First-principles data

1. Cd3ZnSe4 [Cm], (010) surface, 8.4 Å film: PBEsol+D3(BJ) IP 5.8 eV
2. Sn2GeSi (110) surface [C2/m, #12], film thickness: 12.2 Å, termination: H: PBE film thickness t between the outermost non-hydrogen atom centers 10.77 Å, smallest separation between two non-hydrogen atoms 2.391 Å
3. Cd2HgZn2S5 [R3m, #160]: Stillinger-Weber (force field) K_0 78 GPa
4. ZrPtNiSi2 [F222, #22]: PBE mean atomic volume 15 Å³/atom
5. L21 Co2FeAl: PBE lattice constant a 5.698 Å [experiment: a = 5.73 Å (polycrystal, X-ray diffraction)]
6. laurionite (HPbOCl): rev-vdW-DF2 lattice constant a 7.086 Å, unit-cell edge length b 4.030 Å, cell parameter along the c axis 9.737 Å [experiment: a = 7.111, b = 4.02, c = 9.699 Å (diffraction, on the paper's own axes)]
7. h-WO3 [P6/mmm, #191]: PBE arithmetic mean of the Voigt and Reuss shear moduli 113.5 GPa, VRH-averaged elastic modulus E 280.6 GPa, C11 373.6 GPa, C12 86.85 GPa, C13 31.35 GPa, C33 561.1 GPa
8. Sb2SeTe2 [P1], neutral Te-on-Sb antisite (site 1 of 4), 30-atom cell: PBE+D3(BJ) average outward displacement of the defect's nearest neighbors 0.021 Å, largest displacement of a host atom 0.086 Å
9. Hf2W2AlC3 [P-3m1, #164], neutral V(Al) center, 48-atom host supercell, chemical potentials taken from the elemental phases: PBE formation enthalpy 2.5 eV
10. thenardite (Na2SO4), Cl(O) center, 1-in-16 replacement: HSE06+D3(BJ) theoretical largest eigenvalue gap in the neighborhood of the Fermi level 2.973 eV, theoretical energy separation between the highest filled and lowest empty states 2.537 eV, total spin moment per cell 1 μB, maximum local spin moment 0.127 μB
11. cuprite (Cu2O), (111) slab, 5.0-Å-thick slab: HSE06 theoretical E_g 2.0 eV [experiment: bulk Cu2O (Pn-3m): band gap 2.17 eV (300 K, direct)]
12. KFe2S3 (110) surface [Cmcm, #63], 13.3-Å-thick slab: r2SCAN (remark: doubtful) surface energy per unit area 0.2 J m⁻²
13. GeSi2N4 [P21/m], O substituting for N (site 3 of 4), 1 in 16: WC (remark: doubtful: it includes the strain energy of another functional's geometry) substitution energy E_sub 0.1 eV
14. Pb4SSe2Te [Pmmm, #47]: PBEsol ΔH_f -0.5 eV/atom
15. CoNiAl2 [Pmma], (100) surface, 6.1 Å film: BLYP (remark: doubtful: it includes the strain energy of another functional's geometry) surface energy per unit area 1.2 J m⁻²
16. HfNb2MnP2 [Pmn21]: RPBE net spin moment 0.3 μB per atom
17. HfSTe [P3m1, #156], neutral V(Te) center (site 4 of 4), 36-atom host supercell, chemical potentials taken from the elemental phases: PBEsol (remark: doubtful: it includes the strain energy of another functional's geometry) formation enthalpy 2.4 eV
18. HgZnS2 [P63mc, #186], Ga(Hg) center, 1-in-8 replacement: r²SCAN+D3(BJ) theoretical largest eigenvalue gap in the neighborhood of the Fermi level 0.683 eV, theoretical energy separation between the highest filled and lowest empty states 0.000 eV
19. FeNiSi2 (010) surface [Pmn21, #31], 5.3-Å-thick slab: PBEsol (remark: doubtful) mean nearest-neighbor separation 2.287 Å, separation of the film's two opposite outermost atomic planes 4.538 Å, minimum atomic pair distance r_min 2.283 Å
20. Ba2FeTaO6 [P4/mmm]: WC (remark: not the ground state) theoretical E_g 0.0 eV
21. Cu3PtAl12 [Im-3m, #229]: LDA (remark: doubtful: it includes the strain energy of another functional's geometry) ΔH_f -0.1 eV/atom
22. InAl2GaO6 [R3]: PBE+D3 CBM effective mass 0.33 m_0
23. Sb2S3 [C2/m], sheet, 1 layer: HSE06@PBE IP 6.5 eV
24. ZrTiSi2 (100) surface [Pmn21, #31], 7.4-Å-thick slab: rev-vdW-DF2 work function φ 4.0 eV
25. β-MnB (001) surface, 4.1-Å-thick slab: PBE (remark: doubtful) surface energy per unit area 3.0 J m⁻²
26. TiSiO4 [Cmmm], (100) surface, 6.2 Å film: PBEsol mean nearest-neighbor separation 1.754 Å, separation of the film's two opposite outermost atomic planes 5.905 Å, minimum atomic pair distance r_min 1.652 Å
27. TiSiC2 (11-20) surface [P3m1, #156], 6.5-Å-thick slab: HSE03 theoretical E_g 1.4 eV
28. SrInAl2As [P3m1, #156], Sb(As) center, 1-in-6 replacement: MACE-MPA-0 (machine-learned potential) substitution energy E_sub 0.5 eV
29. In4AlGaP3As3 [Cm, #8]: LDA (remark: doubtful: the gap is so narrow that the bands may be inverted) CBM effective mass 0.04 m_0
30. hexagonal TiB2, neutral O(i) center, 24-atom simulation cell, B-rich chemical potentials: PBEsol formation enthalpy 2.5 eV
31. BiSbSe2Te [R3m, #160]: PBE+D3(BJ) CBM effective mass 0.12 m_0
32. GaCl2 (001) surface [Pnna, #52], 4.7-Å-thick slab: PET-MAD-S 1.6 (machine-learned potential) surface energy per unit area 0.1 J m⁻²